DFT results

Task: estimate the AM05 result for hexagonal NaBr (P6₃/mmc) (input structure: wurtzite (B4)).
Answer: isotropic shear modulus μ (Hill approximation) 4.40 GPa, E_Hill 12.02 GPa, E − E(CsCl-type) -114.7 meV/atom and ν_VRH 0.366
Experimentally, NaBr (Fm-3m) has a shear modulus of 11.6 GPa. Experimentally, NaBr (cubic, Fm-3m) has a Young's modulus of 28 GPa (293 K, polycrystal average from single-crystal data) and a Poisson's ratio of 0.26 (293 K, polycrystal average from single-crystal data).

Task: estimate the CHGNet 0.3.0 (machine-learned potential) result for cubic Cs₂NaAlF₆ (Fm-3m).
Answer: isotropic shear modulus μ (Hill approximation) 14.19 GPa, E_Hill 38.45 GPa, elastic stiffness constant C11 54.26 GPa, elastic stiffness constant C12 38.93 GPa, elastic stiffness constant C44 21.42 GPa and ν_VRH 0.354

Q: What does rVV10 give for tetragonal ZnI₂ (P4₂/nmc)?
A: The isotropic shear modulus μ (Hill approximation) is 8.85 GPa, the E_Hill is 22.95 GPa, the elastic stiffness constant C11 is 47.17 GPa, the elastic stiffness constant C12 is 4.35 GPa and the elastic stiffness constant C13 is 12.43 GPa.

Q: What does PET-OMat-S+D3(BJ) (machine-learned potential) give for monoclinic InSb₃Se₂Te₄ (Cm)?
A: The isotropic shear modulus μ (Hill approximation) is 14.55 GPa, the E_Hill is 38.22 GPa and the ν_VRH is 0.313.

Q: What does MACE-MPA-0 (machine-learned potential) give for rhombohedral Zr₂NiCo₃ (R-3m)?
A: The isotropic shear modulus μ (Hill approximation) is 57.55 GPa, the E_Hill is 155.5 GPa, the elastic stiffness constant C11 is 260.4 GPa, the elastic stiffness constant C12 is 143.6 GPa, the elastic stiffness constant C13 is 124.0 GPa and the elastic stiffness constant C33 is 259.2 GPa.

Q: What does PET-OMat-S+D3(BJ) (machine-learned potential) give for hexagonal ordered In₀.₅Ga₀.₅S₀.₅Se₀.₅ (P-6m2)?
A: The isotropic shear modulus μ (Hill approximation) is 16.18 GPa, the E_Hill is 41.08 GPa, the elastic stiffness constant C11 is 78.79 GPa, the elastic stiffness constant C12 is 24.88 GPa, the elastic stiffness constant C13 is 11.45 GPa and the elastic stiffness constant C33 is 37.01 GPa.

Task: estimate the MACE-MPA-0 (machine-learned potential) result for monoclinic CuCrWS₄ (P2/m).
Answer: isotropic shear modulus μ (Hill approximation) 15.24 GPa and E_Hill 41.33 GPa

Task: estimate the SevenNet-l3i5+D3(BJ) (machine-learned potential) result for monoclinic SnPtS₂Se₂ (Pm).
Answer: isotropic shear modulus μ (Hill approximation) 21.76 GPa, E_Hill 56.10 GPa and ν_VRH 0.289

Q: What does EAM (force field) give for tetragonal W₄Ag (I4/m)?
A: The isotropic shear modulus μ (Hill approximation) is 120.5 GPa, the E_Hill is 312.1 GPa, the elastic stiffness constant C11 is 403.8 GPa, the elastic stiffness constant C12 is 160.0 GPa, the elastic stiffness constant C13 is 185.7 GPa and the elastic stiffness constant C33 is 418.9 GPa.

Task: estimate the PET-OMat-S (machine-learned potential) result for Ti4ZnGaC2 (P-6m2).
Answer: isotropic shear modulus μ (Hill approximation) 81.43 GPa, E_Hill 199.7 GPa, elastic stiffness constant C11 264.2 GPa, elastic stiffness constant C12 72.01 GPa, elastic stiffness constant C13 54.53 GPa and elastic stiffness constant C33 212.3 GPa

Q: What does SevenNet-l3i5+D3(BJ) (machine-learned potential) give for wurtzite CdS (P63mc)?
A: The isotropic shear modulus μ (Hill approximation) is 12.65 GPa, the E_Hill is 35.39 GPa, the elastic stiffness constant C11 is 75.39 GPa, the elastic stiffness constant C12 is 52.38 GPa, the elastic stiffness constant C13 is 45.26 GPa and the elastic stiffness constant C33 is 88.66 GPa.
In experiments on it, the shear modulus is 15 GPa, the Young's modulus is 42 GPa, the C11 is 87 GPa (hexagonal, single crystal, 298 K), the C12 is 52.08 GPa (B4 (α-ZnS type), 300 K), the C13 is 51 GPa and the C33 is 93.8 GPa (wurtzite, 300 K).

Task: estimate the DFT (PBE) result for FeCo (Pm-3m) (on the lattice of TiCo).
Answer: isotropic shear modulus μ (Hill approximation) 60.93 GPa, E_Hill 149.4 GPa, elastic stiffness constant C11 145.9 GPa, elastic stiffness constant C12 63.35 GPa, elastic stiffness constant C44 79.09 GPa and highest spin magnetic moment among all atomic sites 2.948 μB
In the lab, unstrained FeCo (Pm-3m) shows an ordered moment of 2.9 μB (for Fe, ordered alloy, neutron diffraction and magnetometer).

Task: estimate the DFT (r2SCAN) result for tetragonal Ba₂SnZrO₆ (P4/mmm).
Answer: isotropic shear modulus μ (Hill approximation) 100.9 GPa, E_Hill 250.5 GPa, elastic stiffness constant C11 303.1 GPa, elastic stiffness constant C12 87.23 GPa and elastic stiffness constant C13 89.72 GPa

Q: What does MACE-MPA-0 (machine-learned potential) give for cubic Ba₂TiTaO₆ (Fm-3m)?
A: The isotropic shear modulus μ (Hill approximation) is 86.86 GPa, the E_Hill is 219.2 GPa, the ν_VRH is 0.262, the polycrystalline longitudinal elastic wave velocity vl is 6.100 km/s, the transverse wave speed cT in a polycrystalline solid is 3.464 km/s and the Debye temperature (elastic) is 478.6 K.

Task: estimate the SevenNet-l3i5 (machine-learned potential) result for monoclinic CoAuNi₂Si₄ (Pm).
Answer: isotropic shear modulus μ (Hill approximation) 36.71 GPa, E_Hill 102.5 GPa, ν_VRH 0.396, polycrystalline longitudinal elastic wave velocity vl 5.315 km/s, transverse wave speed cT in a polycrystalline solid 2.204 km/s and Debye temperature (elastic) 313.1 K

Task: estimate the MACE-MPA-0 (machine-learned potential) result for cubic Pb₂NbZrO₆ (Fm-3m).
Answer: isotropic shear modulus μ (Hill approximation) 44.51 GPa, E_Hill 122.0 GPa, elastic stiffness constant C11 264.8 GPa, elastic stiffness constant C12 103.8 GPa, elastic stiffness constant C44 29.26 GPa and ν_VRH 0.371

Q: What does PET-OMat-S (machine-learned potential) give for orthorhombic ZrWN₂ (Imm2)?
A: The isotropic shear modulus μ (Hill approximation) is 193.6 GPa, the E_Hill is 475.4 GPa, the ν_VRH is 0.228, the polycrystalline longitudinal elastic wave velocity vl is 6.998 km/s, the transverse wave speed cT in a polycrystalline solid is 4.154 km/s and the Debye temperature (elastic) is 611.8 K.

Task: estimate the DFT (LDA) result for SrAgAs (P63/mmc).
Answer: isotropic shear modulus μ (Hill approximation) 38.20 GPa, E_Hill 95.22 GPa, elastic stiffness constant C11 148.9 GPa, elastic stiffness constant C12 57.22 GPa, elastic stiffness constant C13 31.15 GPa and elastic stiffness constant C33 72.44 GPa

Q: What does MACE-MPA-0 (machine-learned potential) give for rhombohedral Cr₃Nb₃Si₂ (R32)?
A: The isotropic shear modulus μ (Hill approximation) is 99.01 GPa, the E_Hill is 256.5 GPa, the elastic stiffness constant C11 is 334.1 GPa, the elastic stiffness constant C12 is 148.4 GPa, the elastic stiffness constant C13 is 149.8 GPa and the elastic stiffness constant C33 is 318.1 GPa.

Task: estimate the GFN1-xTB (tight binding) result for alpha-GaN.
Answer: isotropic shear modulus μ (Hill approximation) 52.91 GPa, E_Hill 134.4 GPa, elastic stiffness constant C11 175.7 GPa, elastic stiffness constant C12 64.47 GPa, elastic stiffness constant C13 49.38 GPa and elastic stiffness constant C33 201.1 GPa
Experimentally, GaN (P63mc) has a shear modulus of 123 GPa (isotropic average of measured elastic constants), a Young's modulus of 308 GPa (single crystal), a C11 of 390 GPa (wurtzite, single crystal, bulk), a C12 of 145 GPa (wurtzite), a C13 of 106 GPa (wurtzite, single crystal, bulk) and a C33 of 398 GPa (single crystal, 300 K).

Task: estimate the PET-MAD-S 1.6 (machine-learned potential) result for monoclinic ordered Cs₀.₅Rb₀.₅GeI₃ (Pm).
Answer: isotropic shear modulus μ (Hill approximation) 3.13 GPa, E_Hill 8.27 GPa, ν_VRH 0.323, polycrystalline longitudinal elastic wave velocity vl 1.687 km/s, transverse wave speed cT in a polycrystalline solid 0.863 km/s and Debye temperature (elastic) 81.22 K

Task: estimate the DFT (PBEsol) result for BaCaSn2O6 (Fm-3m).
Answer: isotropic shear modulus μ (Hill approximation) 94.18 GPa, E_Hill 235.1 GPa, elastic stiffness constant C11 298.4 GPa, elastic stiffness constant C12 84.06 GPa and elastic stiffness constant C44 86.39 GPa

Q: What does PBE+D3(BJ) give for Ge3S5Se (P3m1) (on the lattice of Sn3S5Se)?
A: The isotropic shear modulus μ (Hill approximation) is 11.45 GPa, the E_Hill is 26.21 GPa, the elastic stiffness constant C11 is 64.78 GPa, the elastic stiffness constant C12 is 19.74 GPa and the elastic stiffness constant C13 is 2.48 GPa.

Q: What does PET-OMat-S (machine-learned potential) give for cubic Pb (Fm-3m)?
A: The isotropic shear modulus μ (Hill approximation) is 6.07 GPa, the E_Hill is 17.36 GPa, the elastic stiffness constant C11 is 46.91 GPa, the elastic stiffness constant C12 is 38.56 GPa and the elastic stiffness constant C44 is 7.79 GPa.
Measurements on it find a shear modulus of 5.59 GPa (fcc), a Young's modulus of 15.7 GPa (polycrystal, rolled), a C11 of 48 GPa (single crystal, 298 K), a C12 of 39.2 GPa (fcc) and a C44 of 14.4 GPa (fcc, single crystal, 298 K).

Q: What does PET-MAD-S 1.6 (machine-learned potential) give for Zn2SeTe (R-3m)?
A: The isotropic shear modulus μ (Hill approximation) is 34.06 GPa, the E_Hill is 87.57 GPa, the elastic stiffness constant C11 is 112.2 GPa, the elastic stiffness constant C12 is 47.29 GPa, the elastic stiffness constant C13 is 44.27 GPa and the elastic stiffness constant C33 is 116.6 GPa.

Task: estimate the PET-OMat-S (machine-learned potential) result for NiAg3 (Pm-3m).
Answer: isotropic shear modulus μ (Hill approximation) 31.46 GPa, E_Hill 86.04 GPa, elastic stiffness constant C11 128.4 GPa, elastic stiffness constant C12 97.89 GPa, elastic stiffness constant C44 50.85 GPa and ν_VRH 0.367

Q: What does PET-MAD-S 1.6 (machine-learned potential) give for hexagonal MoW₂N₃ (P-62c)?
A: The isotropic shear modulus μ (Hill approximation) is 128.6 GPa, the E_Hill is 340.8 GPa, the elastic stiffness constant C11 is 509.4 GPa, the elastic stiffness constant C12 is 202.1 GPa, the elastic stiffness constant C13 is 228.7 GPa and the elastic stiffness constant C33 is 609.8 GPa.

Task: estimate the r2SCAN+D3(BJ)-ATM result for B1 MgTe (initially in the B1 phase).
Answer: isotropic shear modulus μ (Hill approximation) 35.67 GPa, E_Hill 87.09 GPa, elastic stiffness constant C11 101.1 GPa, elastic stiffness constant C12 27.45 GPa and elastic stiffness constant C44 34.91 GPa

Task: estimate the PBE+D3(BJ) result for CuGaI4 (P2/m) (remark: doubtful).
Answer: isotropic shear modulus μ (Hill approximation) 9.69 GPa, E_Hill 25.38 GPa and ν_VRH 0.309

Q: What does MACE-MPA-0 (machine-learned potential) give for rutile TiO₂ (P4₂/mnm) (at the lattice parameters of MoO₂)?
A: The isotropic shear modulus μ (Hill approximation) is 67.95 GPa, the E_Hill is 171.0 GPa, the elastic stiffness constant C11 is 175.3 GPa, the elastic stiffness constant C12 is 77.20 GPa, the elastic stiffness constant C13 is 92.40 GPa and the elastic stiffness constant C33 is 191.2 GPa.
Measurements on unstrained TiO2 (P42/mnm) find a shear modulus of 111.5 GPa (polycrystal, 298 K, density 4250 kg/m3, read from graph). Measurements on unstrained TiO2 (rutile, P42/mnm) find a Young's modulus of 282 GPa (polycrystal, 298 K), a C11 of 270 GPa (single crystal), a C12 of 176 GPa (single crystal, 293 K), a C13 of 146 GPa (298 K) and a C33 of 479 GPa (single crystal).

Task: estimate the PET-OMAD-S (machine-learned potential) result for trigonal Ag₉InSbBi (P3m1).
Answer: isotropic shear modulus μ (Hill approximation) 22.07 GPa, E_Hill 61.30 GPa, elastic stiffness constant C11 123.9 GPa, elastic stiffness constant C12 77.15 GPa, elastic stiffness constant C13 72.91 GPa and elastic stiffness constant C33 132.1 GPa

Task: estimate the DFT (PBEsol) result for hexagonal Ca₃SiTe (P-6m2).
Answer: isotropic shear modulus μ (Hill approximation) 16.16 GPa, E_Hill 42.34 GPa, ν_VRH 0.310, polycrystalline longitudinal elastic wave velocity vl 4.321 km/s, transverse wave speed cT in a polycrystalline solid 2.268 km/s and Debye temperature (elastic) 245.3 K